Simulation summary

| crystal | space group | system | expt. | method | remark | computed bandgap energy [eV] |
|---|---|---|---|---|---|---|
| hexagonal NaNbS<sub>2</sub> | P6<sub>3</sub>/mmc | - | - | DFT (r2SCAN) | - | 0.80 |
| tetragonal K<sub>2</sub>SnBr<sub>6</sub> | - | +2% strain along the [100] axis, no transverse cell relaxation | - | HSE06@PBE | - | 2.59 |
| hexagonal NbCu<sub>2</sub> | P6<sub>4</sub>22 | - | - | DFT-PBEsol | - | 0.00 |
| LuNbO4 | P2/c | - | - | DFT (r2SCAN) | - | 3.81 |
| La2MnAlO6 | P4/mmm | at 4 GPa | - | hybrid DFT (HSE06) | - | 0.00 |
| tetragonal GeZr<sub>3</sub>O<sub>8</sub> | P-4m2 | - | - | DFT-PBEsol | - | 1.09 |
| CaCdCl<sub>4</sub> | - | isolated sheet, uniaxial strain of -3% in the sheet plane, transverse to the shortest primitive vector | - | revPBE+D3 | - | 4.17 |
| TiSiO4 | I41md | -0.75% biaxial strain in the (100) plane | - | DFT-PBEsol | - | 1.53 |
| hexagonal TaMo<sub>2</sub>N<sub>3</sub> | P-6m2 | +2% strain along the [0001] axis, no transverse cell relaxation | - | DFT-PBEsol | - | 0.00 |
| 4H-SiC | P63mc | +3% uniaxial strain along [0001] | unstrained SiC (4H, P63mc): band gap = 3.27 eV (indirect) | GW (G₀W₀@PBE) | - | 2.83 |
| cubic ScP | Fm-3m | lattice parameters set to ScAs values | unstrained ScP (Fm-3m): band gap = 1.1 eV (p to d gap) | DFT-PBEsol | - | 0.00 |
| monoclinic RbTlBi<sub>2</sub>O<sub>4</sub> | C2 | - | - | PBE+D3(BJ) | - | 2.12 |
| GaS | - | sheet, +2.4% biaxial strain in its plane | - | PBE0 | - | 3.26 |
| trigonal TiTaNb<sub>2</sub>Co<sub>8</sub> | P3m1 | - | - | DFT-PBEsol | - | 0.00 |
| ZnO | P42/mnm | - | ZnO (P63mc): band gap = 3.37 eV (300 K) | MS2 | - | 0.72 |
| Cd4ZnSeS4 | Cm | +1.2% uniaxial strain along [010] | - | HSE06@PBE | - | 1.98 |
| rhombohedral MgS<sub>2</sub> | R-3m | [0001]–[1-100] shear strain: +3% | - | HSE06@PBE | - | 2.07 |
| tetragonal MgPb<sub>3</sub>O<sub>4</sub> | I4mm | under biaxial strain of +0.75% in the (001) plane | - | rev-vdW-DF2 | - | 2.13 |
| trigonal ScInAl<sub>2</sub>N<sub>4</sub> | P3m1 | - | - | hybrid DFT (HSE06) | - | 2.71 |
| RhNi | R-3m | on the lattice of CoNi | - | WC | - | 0.00 |
| hexagonal Mg<sub>2</sub>Ni | P6<sub>2</sub>22 | under biaxial strain of -0.5% in the (11-20) plane | - | DFT (r2SCAN) | - | 0.00 |
| In3AlP3Sb | Pmm2 | on the lattice of In3AlAs3Sb | - | hybrid DFT (HSE06) | - | 0.87 |
| InN | - | under biaxial strain of +1.6% in the (0001) plane | unstrained InN (P63mc): band gap = 0.7 eV (300 K, direct) | DFT-PBE | doubtful: the gap is so narrow that the bands may be crossed or inverted | 0.03 |
| zinc-blende HfC | F-43m | uniaxial strain ε = -1.2% along [111] | - | PBE0@PBE | doubtful: the step to a band edge, which was taken from another method's bands, may not hold here | 1.47 |
| Ga5AlPAs5 | Pm | - | - | HSEsol | - | 1.35 |
| monoclinic Ni<sub>3</sub>Te<sub>2</sub> | P2<sub>1</sub>/m | under biaxial strain of -0.5% in the (001) plane | - | rSCAN | - | 0.00 |
| cubic Ti<sub>3</sub>NbN<sub>4</sub> | Pm-3m | - | - | DFT-PBEsol | - | 0.00 |
| M-YTaO<sub>4</sub> | - | - | band gap = 5.0 eV (transmittance) | PBE0@PBE | - | 6.70 |
| PtS | P42/mmc | - | band gap = 1.4 eV (powder, diffuse reflectance) | HSE06@PBE | - | 1.58 |
| rhombohedral Zn<sub>2</sub>AsI | R3m | under biaxial strain of +2% in the (0001) plane | - | HSE06@PBE | - | 1.13 |
| monoclinic HfZrTi<sub>2</sub>O<sub>8</sub> | Pm | - | - | GLLB-SC | - | 5.90 |
| trigonal CsRbZrF<sub>6</sub> | P-3m1 | 0% unlike-species pairs, P-3m1 ordering | - | DFT (r2SCAN) | - | 7.84 |